{"compound": "rock salt PbS", "method": "DFT (PBEsol)", "mean lattice thermal conductivity at 300 K [W/(m K)]": 2.089, "mean lattice thermal conductivity at 300 K with a single isotope of each element [W/(m K)]": 2.091, "lab value": "thermal conductivity = 2.48 W/(m K) (300 K, steady-state longitudinal heat flow)"}